DFT results

We ran DFT-HSE06 on PbFe2P4O14 (space group P-1) (remark: not the ground state) and found that its calculated widest gap near the Fermi level is 3.745 eV, its calculated gap between filled and empty levels is 3.745 eV and its largest spin moment on one atom is 4.242 μB.

When a neutral Ni-on-Mn antisite in Ca3MnNiO6 (space group R-3c) (44-atom cell) is calculated with DFT-HSE06 (remark: not the ground state), the calculated widest gap near the Fermi level is 3.211 eV, the calculated gap between filled and empty levels is 3.211 eV, the net spin moment of the cell is 17 μB and the largest spin moment on one atom is 2.722 μB.

When Zr substituting for Ti in Ruddlesden-Popper Sr2TiO4 (space group I4/mmm) (1 in 5) is calculated with B3LYP, the calculated widest gap near the Fermi level is 3.942 eV and the calculated gap between filled and empty levels is 3.942 eV. As measured, undoped Sr2TiO4 (I4/mmm) has a band gap of 3.52 eV (powder, 295 K, diffuse reflectance).

We ran HISS on a tin dopant on a silicon site (site 5 of 5) in Si₅C₇ (space group Pm) (1 in 20) and found that its calculated widest gap near the Fermi level is 1.725 eV and its calculated gap between filled and empty levels is 1.725 eV.

When a nickel dopant on a tantalum site in wolframite-type InTaO₄ (1 in 4) is calculated with r²SCANh, the calculated widest gap near the Fermi level is 2.252 eV, the calculated gap between filled and empty levels is 0.514 eV, the net spin moment of the cell is 1 μB and the largest spin moment on one atom is 0.421 μB.

When a bismuth dopant on a sulfur site (4-fold site) in AgAlS₂ (space group P3m1) (12.5% Bi) is calculated with PBE0, the calculated widest gap near the Fermi level is 0.311 eV and the calculated gap between filled and empty levels is 0.000 eV. Measurements on AgAlS2 (I-42d) find a band gap of 3.19 eV (the energy of the direct band-edge exciton, at 300 K, by thermoreflectance spectroscopy, on a single crystal).

We ran DFT-HSE06 on a lead dopant on a silver site (site 2 of 2) in MgAg₂SnSe₄ (space group I4̄) (1 in 8) and found that its calculated widest gap near the Fermi level is 0.949 eV and its calculated gap between filled and empty levels is 0.000 eV.

When a tungsten dopant on a vanadium site (7-fold site) in NiV₂O₆ (space group Amm2) (1 in 8) is calculated with DFT-HSE06 (remark: doubtful), the calculated widest gap near the Fermi level is 1.326 eV, the calculated gap between filled and empty levels is 1.222 eV, the net spin moment of the cell is 7 μB and the largest spin moment on one atom is 1.717 μB.

We ran HSEsol on neutral antisite magnesium on the zinc sublattice (site 3 of 3) in MgZn₅O₆ (space group C2/m) (36-atom cell) and found that its calculated widest gap near the Fermi level is 3.180 eV and its calculated gap between filled and empty levels is 3.180 eV.

We ran DFT-PBEsol on a phosphorus dopant on a sulfur site (site 2 of 6) in Pb₃Cd₅S₆Te₂ (space group Cm) (1 in 12) and found that its calculated widest gap near the Fermi level is 0.745 eV and its calculated gap between filled and empty levels is 0.000 eV.

We ran HISS on MgHgSe₂ (space group P1) and found that its calculated widest gap near the Fermi level is 2.066 eV and its calculated gap between filled and empty levels is 2.066 eV.

We ran DD-RSH-CAM on a nitrogen dopant on an oxygen site (3-fold site) in BaSrSe₂O₈ (space group R3̄) (1 in 32) and found that its calculated widest gap near the Fermi level is 5.970 eV, its calculated gap between filled and empty levels is 5.970 eV, its net spin moment of the cell is 1 μB and its largest spin moment on one atom is 0.667 μB.